{"formula": "D022 titanium trialuminide", "sg": "I4/mmm", "measured": "bulk modulus = 105.6 GPa (tI8, polycrystal, average of single-crystal constants)", "xc": "r²SCAN", "bulk elastic modulus [GPa]": 115}
{"formula": "ordered Mg₀.₅Hg₀.₅Se", "sg": "P4̄m2", "xc": "PET-MAD-S 1.6 (machine-learned potential)", "bulk elastic modulus [GPa]": 46}
{"formula": "Zn₄SO₃", "sg": "P4̄3m", "xc": "PBEsol", "bulk elastic modulus [GPa]": 122}
{"formula": "beta-brass (CuZn)", "sg": "Pm3̄m", "measured": "bulk modulus = 116 GPa", "xc": "MACE-MPA-0 (machine-learned potential)", "bulk elastic modulus [GPa]": 112}
{"formula": "gold", "case": "at 6 gigapascals", "measured": "Au (fcc, Fm-3m) at ambient pressure: bulk modulus = 167 GPa (298 K)", "xc": "PET-OMAD-S (machine-learned potential)", "bulk elastic modulus [GPa]": 197}
{"formula": "D022 tantalum trialuminide", "xc": "PBEsol", "bulk elastic modulus [GPa]": 139}
{"formula": "Ca4Se3O", "sg": "Pm-3m", "xc": "PBEsol", "bulk elastic modulus [GPa]": 57}
{"formula": "layered LiRhO2", "sg": "R-3m", "xc": "PBEsol", "bulk elastic modulus [GPa]": 132}
{"formula": "BGaAl₂N₄", "sg": "I4̄", "xc": "PET-OMat-S (machine-learned potential)", "bulk elastic modulus [GPa]": 216}
{"formula": "Zn₂Nb", "sg": "Fd3̄m", "xc": "r²SCAN", "bulk elastic modulus [GPa]": 156}
{"formula": "AlIn₂P₃", "sg": "I4̄m2", "xc": "PET-OMAD-S (machine-learned potential)", "bulk elastic modulus [GPa]": 71}
{"formula": "α-gallium(III) oxide", "case": "at 12 gigapascals", "measured": "Ga2O3 (R-3c) at ambient pressure: bulk modulus = 220 GPa (powder, synchrotron X-ray diffraction in a diamond-anvil cell)", "xc": "PET-OMAD-S (machine-learned potential)", "bulk elastic modulus [GPa]": 265}